Simulation summary

GeSi4C5 [R3m, rhombohedral], (0001) plane strained biaxially by +1.5% / GFN1-xTB (tight binding) / atomic volume 11.8 Å³/atom
SiSn [Pmma] / r²SCAN / atomic volume 27.0 Å³/atom
delta-H3AlO3, (001) plane strained biaxially by -2% / GGA-PBE / atomic volume 6.6 Å³/atom [experimental value: unstrained H3AlO3 (P21/c): volume 7.39 Å³/atom (diffraction)]
Si2GeSn [R3m] / r²SCAN / atomic volume 24.2 Å³/atom
TaWRh6 [P4/mmm] / PET-OMat-S (machine-learned potential) / atomic volume 14.6 Å³/atom
MnPt [P4/mmm] / GGA-PBEsol (remark: not the ground state) / atomic volume 14.4 Å³/atom [experimental value: volume 14.66 Å³/atom (diffraction)]
Zn2AsI [R-3m] / PET-MAD-S 1.6 (machine-learned potential) / atomic volume 22.3 Å³/atom
BiSbTe3 [Cm, monoclinic] / PET-OMat-S+D3(BJ) (machine-learned potential) / atomic volume 33.0 Å³/atom